DFT results

According to DFT (PBE), α-lithium nitride ((10-10) in-plane biaxial strain of -1.5%) has a mean electronic relative permittivity of 5.848.
According to r2SCAN meta-GGA, RhBi2 in P21/c (-1.5% biaxial strain in the (001) plane) has a lattice constant a of 6.851 Å, a lattice constant b of 6.763 Å, a lattice constant c of 7.050 Å, a density of 11.81 g/cm³, a mean distance to the nearest neighbour of 2.700 Å and a shortest distance from Rh to its first shell of neighbours of 2.685 Å. In experiments on RhBi2 (monoclinic alpha phase, P21/c), a = 6.924, b = 6.795, c = 6.959 Å (single crystal, single-crystal X-ray diffraction, on the paper's own axes). In experiments on unstrained RhBi2 (arsenopyrite, P21/c), the density is 11.86 g/cm³ (298 K).
According to PW91, CoAgZn2 in P4/mmm (+1% biaxial strain in the (001) plane) has a mean Fermi velocity of 4.985 10⁵ m/s.
According to DFT-LDA, WVCN in Pmn21 has a density of states within about 0.2 eV of the Fermi level of 0.149 states/eV per atom.